We ran LDA on cubic ZnSb$_2$ (001) (Pa-3) (film 6.6 angstroms in thickness) and found that its surface energy γ is 0.4 J/m2.
We ran HSEsol on the (110) surface of CdSiBi2 (I-42d) (6.9 Å film) and found that its electron affinity χ is 4.4 eV.
When the (100) surface of Co3NiCu2 (C2/m) (8.3 Å film) is calculated with PBEsol (remark: doubtful: it includes the strain energy of another functional's geometry), the surface energy γ is 2.1 J/m2.
We ran PBE on a (101)-cut slab of Hf$_2$Ge (t ≈ 8 Å, outermost Hf atoms replaced with Al) and found that its vacuum work function is 4.2 eV.
We ran PBEsol on tetragonal In$_5$P$_3$Bi$_2$ (100) (I-4m2) (film 4.4 angstroms in thickness) and found that its calculated E$_g$ is 0.6 eV.
When the (0001) surface of trigonal Te (P3121) (9.9 Å film) is calculated with PET-OMat-S (machine-learned potential), the surface energy γ is 0.3 J/m2.
We ran LDA on trigonal Ge$_3$BrI$_5$ (P3m1) (remark: doubtful: it includes the strain energy of another functional's geometry) and found that its formation energy per atom is -0.7 eV per atom.
When the (100) surface of rammelsbergite (nickel diarsenide) (Pnnm) (film 9.3 angstroms in thickness) is calculated with PBEsol, the surface energy γ is 1.4 J/m2.
When PtCu3Al8 (C222) is calculated with PBEsol, the density of states within about 0.4 eV of the Fermi energy is 0.366 states/eV per atom.
When triclinic In$_3$GaP$_2$As$_2$ (P1) is calculated with PBE, the unit-cell parameter a is 4.202 Å, the unit cell dimension b is 7.312 Å and the c lattice constant is 7.323 Å.
We ran r²SCAN+SOC on B1 zirconium nitride (001) (film 13.7 angstroms in thickness) and found that its surface energy γ is 1.6 J/m2.
When a neutral Bi-on-Sb antisite in BiSbSe3 (R3m) (under -0.5% of biaxial strain in the (0001) plane, 35-atom cell, from the pure elements) is calculated with PBE+D3(BJ), the formation enthalpy is -0.3 eV.
When a sheet of In2TeSe (Cm) (1 layer) is calculated with r²SCAN+D3(BJ) (remark: doubtful), the electron affinity χ is 4.0 eV.
We ran LDA on the (11-20) surface of CuSi2P3 (P3m1) (3.8 Å film) and found that its electron affinity χ is 4.5 eV.
When a Cd-for-In substitution (next to 1 P and 3 Sb) in rhombohedral In$_2$PSb (R3m) (substituted fraction x = 1/14) is calculated with RPBE (remark: doubtful: it includes the strain energy of another functional's geometry), the ΔE$_{sub}$ is 0.6 eV.
We ran LDA on a Mo-for-W substitution in a sheet of tungsten ditelluride (WTe$_2$) (substituted fraction x = 1/12) and found that its valence band maximum below the vacuum level is 5.0 eV.
In experiments on PtSi (Pnma), the work function is 5.4 eV (approximate mid-value of reported values). We ran r2SCAN on the (001) surface of orthorhombic PtSi (Pnma) (12.0 Å film) and found that its vacuum work function is 4.8 eV.
We ran PBEsol on a neutral Sb-on-Te antisite in LiSbTe2 (P-3m1) (36-atom cell) and found that its calculated largest energy gap near the Fermi level is 0.481 eV and its calculated HOMO-LUMO gap is 0.000 eV.
When the (111) surface of L12 Ni3Pt (Pm-3m) (4.2 Å film) is calculated with MEAM (force field), the surface energy γ is 1.6 J/m2.
When rhombohedral Li$_2$CdZnP$_2$ (R3m) is calculated with PBE, the unit-cell parameter a is 4.202 Å, the c lattice constant is 20.65 Å, the ρ is 4.002 g/cm3, the nearest-neighbor distance averaged over all atoms is 2.519 Å and the min. internuclear distance is 2.464 Å.
When a Ge-for-Sb substitution in a sheet of Bi$_2$Sb$_2$SeTe$_5$ (substituted fraction x = 1/4) is calculated with PBEsol, the vacuum work function is 5.2 eV.
In experiments on Si2N2O (Cmc21), a = 8.872, b = 5.492, c = 4.849 Å (diffraction, on the paper's own axes) and the density is 2.84 g/cm³ (sinoite, calculated from X-ray cell). When sinoite (disilicon dinitride oxide) is calculated with PBE, the unit-cell parameter a is 8.963 Å, the unit cell dimension b is 5.549 Å, the c lattice constant is 4.897 Å, the ρ is 2.732 g/cm3, the nearest-neighbor distance averaged over all atoms is 1.677 Å and the min. internuclear distance is 1.639 Å.
We ran PBEsol on tetragonal calcium magnesium oxide (CaMgO$_2$) (P4/mmm) and found that its alloy formation enthalpy from the Fm-3m parent compounds CaO and MgO is 150.1 meV/atom.
We ran MS2 on trigonal GaAlP$_2$ (11-20) (P3m1) (film 7.8 angstroms in thickness) (remark: doubtful: it includes the strain energy of another functional's geometry) and found that its surface energy γ is 0.9 J/m2.